DFT results

Task: estimate the Tersoff (force field) result for beta-quartz silica.
Answer: average volume per atom 14 Å3/atom
In experiments on it, the volume is 13.23 Å³/atom (diffraction).

Task: estimate the DFT-PBEsol result for Li2NbSbSe6 (R-3).
Answer: average volume per atom 22 Å3/atom